orthorhombic carbon disulfide (CS2) (Pnma) was studied in rev-vdW-DF2, where its average volume per atom equals 25.3 Å³/atom.
tetragonal Ti2Nb2WRu3 (P4mm) was studied in SevenNet-0 (machine-learned potential), where its average volume per atom equals 15.9 Å³/atom.
rock-salt thallium(I) chloride (-1% biaxial strain in the (110) plane) was studied in PBEsol, where its average volume per atom equals 31.4 Å³/atom. In the lab, unstrained TlCl (Pm-3m) shows a volume of 29.68 Å³/atom (diffraction).
Within PET-OMat-S (machine-learned potential), monoclinic Ti2CoAl5 (C2/m) is found to have an average volume per atom of 15.3 Å³/atom.
Within HSE06, Mg2CdZnS4 (P3m1) (P3m1 order with 20% unlike pairs) is found to have an average volume per atom of 22.7 Å³/atom.
Within rev-vdW-DF2, NbWMoTe6 (P3m1) is found to have an average volume per atom of 26.8 Å³/atom.
tetragonal CaFe2Si2 (I4/mmm) was studied in PET-OMat-S (machine-learned potential), where its average volume per atom equals 15.4 Å³/atom.
ZrTaPt8 (Cmmm) was studied in PBEsol, where its average volume per atom equals 15.7 Å³/atom.
Within r²SCAN, n = 2 Ruddlesden–Popper Sr3Ti2O7 (-3% biaxial strain in the (110) plane) is found to have an average volume per atom of 12.4 Å³/atom. As measured, unstrained Sr3Ti2O7 (I4/mmm) has a volume of 12.92 Å³/atom (diffraction).
hexagonal TlPbGeO3F (P-6m2) (at 5 GPa) was studied in r²SCAN, where its average volume per atom equals 18.2 Å³/atom.
orthorhombic Cu2BiSbS2F4 (Amm2) was studied in PET-MAD-S 1.6 (machine-learned potential), where its average volume per atom equals 17.3 Å³/atom.
hexagonal Hf6P2As (P-62m) was studied in r2SCAN+SOC, where its average volume per atom equals 18.2 Å³/atom.
Within r2SCAN+D3(BJ), trigonal Zr2TiS2Se4 (P3m1) (+2% biaxial strain in the (0001) plane) is found to have an average volume per atom of 24.1 Å³/atom.
monoclinic potassium pentaselenide (K2Se5) (C2/m) was studied in MACE-MPA-0 (machine-learned potential), where its average volume per atom equals 30.8 Å³/atom.
monoclinic Mg4ZnCdO6 (C2) was studied in r²SCAN, where its average volume per atom equals 10.1 Å³/atom.
tetragonal Pd2CuGa (P4/mmm) (-1.6% biaxial strain in the (001) plane) was studied in HISS, where its average volume per atom equals 13.6 Å³/atom.
Within HSE06, hexagonal Ti4InN2S (P-6m2) is found to have an average volume per atom of 13.1 Å³/atom.
monoclinic HfZrTiRuN4 (P2/m) was studied in PBEsol, where its average volume per atom equals 10.5 Å³/atom.
Within rev-vdW-DF2, orthorhombic Pb3SnS4 (Pmm2) is found to have an average volume per atom of 26.1 Å³/atom.
monoclinic Ti3VB4 (Cm) (+1.5% uniaxial strain along [100]) was studied in PBEsol, where its average volume per atom equals 10.1 Å³/atom.
Within rev-vdW-DF2, LiSbS (P21/m) is found to have an average volume per atom of 23.1 Å³/atom.
cubic Rh7Ag (Fm-3m) was studied in LDA, where its average volume per atom equals 13.6 Å³/atom.
Within r²SCAN, orthorhombic TiTa2NiSi4 (Pmm2) (at 1.5 GPa) (remark: doubtful: it relaxed to a cell whose proportions differ from the given one's by over 8%) is found to have an average volume per atom of 14.3 Å³/atom.
Within PBEsol, tetragonal Y2Co5P2 (P4/mmm) (-3% biaxial strain in the (001) plane) is found to have an average volume per atom of 13.1 Å³/atom.